When BiSeI (bismuth selenoiodide) (space group Pnma) is calculated with vdW-DF-cx, the cell volume per atom is 31.8 Å^3/atom. Experimentally, it has a volume of 32.34 Å³/atom (293 K, diffraction).

We ran HSE06 on Na7Co2O6 (space group C2/c) and found that its lattice parameter a is 14.524 Å, its b-axis length is 5.779 Å, its c-axis length is 10.600 Å and its β angle is 104.98 degrees.

When CeNiC2 (space group Amm2) is calculated with PBE0, the cell volume per atom is 13.4 Å^3/atom.

When TeI4 (tellurium tetraiodide) (space group I4_1/amd) is calculated with GGA-PBEsol, the ΔHf is -0.09 eV/atom. As measured, TeI4 (phase not stated) has a formation enthalpy of -41.1 kJ/mol, or -0.0852 eV/atom (average from literature data).